Benchmark for RbBrF6 (R-3)

### Lattice constant a
| source | value | notes |
|---|---|---|
| GGA-PBEsol | 7.708 Å | calculated |
| lab | 7.576 Å | K[AsF6] type, single crystal, 100 K, single-crystal XRD |

### Lattice constant c
| source | value | notes |
|---|---|---|
| GGA-PBEsol | 7.602 Å | calculated |
| lab | 7.568 Å | K[AsF6] type, single crystal, 100 K, single-crystal XRD |

### Highest zone-center phonon (calculated without LO-TO splitting)
| source | value | notes |
|---|---|---|
| SevenNet-l3i5 (machine-learned potential) | 555.5 cm⁻¹ | calculated |
| vdW-DF-C09 | 522.5 cm⁻¹ | calculated |
| GGA-PBEsol | 554 cm⁻¹ | calculated |
| lab | 564 cm⁻¹ | powder, Raman spectroscopy at room temperature |